Computed values

| compound | theory | cell length a [Å] | unit-cell parameter b [Å] | cell parameter along the c axis [Å] | observed |
|---|---|---|---|---|---|
| FeB-type lanthanum monosilicide | vdW-DF-cx | 8.387 | 3.971 | 5.994 | a = 8.392, b = 3.999, c = 6.062 Å (X-ray diffraction, on the paper's own axes) |